Simulation summary

rigid-ion Morse (force field) run on SiO2 in C222_1, orthorhombic finished: volume = 15.2 Å³/atom; vs experimental value: volume 15.08 Å³/atom (diffraction)
MACE-MPA-0 (machine-learned potential) run on SnMgN2 in Ima2, orthorhombic finished: volume = 17.1 Å³/atom
DFT (LDA) run on B2 AlNi in Pm-3m, cubic, (111)-plane biaxial strain: +0.8% finished: volume = 11.5 Å³/atom; vs experimental value: unstrained AlNi (Pm-3m): volume 11.96 Å³/atom (diffraction)
rigid-ion Morse (force field) run on Ca2SiO4 in P21/c finished: volume = 13.8 Å³/atom; vs experimental value: volume 12.37 Å³/atom (diffraction)
DFT-PBEsol run on SrCaHf2O6 in Pmm2 finished: volume = 13.7 Å³/atom
PET-MAD-S 1.6 (machine-learned potential) run on InTlN2 in P3m1, trigonal finished: volume = 16.5 Å³/atom
DFT-PBE run on CrFeInO4 in R3m, rhombohedral finished: volume = 12.2 Å³/atom
DFT-r2SCAN run on ordered In0.875Al0.125P0.875As0.125 in Pm, monoclinic finished: volume = 25.3 Å³/atom
rigid-ion Morse (force field) run on Al4SrO7 in C2/c, monoclinic, ε_[100] = -2.4%, uniaxial finished: volume = 12.4 Å³/atom; vs experimental value: unstrained Al4SrO7 (C2/c): volume 13.03 Å³/atom (diffraction)
PET-OMat-S+D3(BJ) (machine-learned potential) run on 1T-HfSe2, (0001)-plane biaxial strain: +3% finished: volume = 25.3 Å³/atom
DFT-r2SCAN run on CsCl-type AlSc finished: volume = 19.2 Å³/atom
PET-OMAD-S (machine-learned potential) run on HgSr in Pm-3m, cubic finished: volume = 30.0 Å³/atom; vs experimental value: volume 30.16 Å³/atom (diffraction)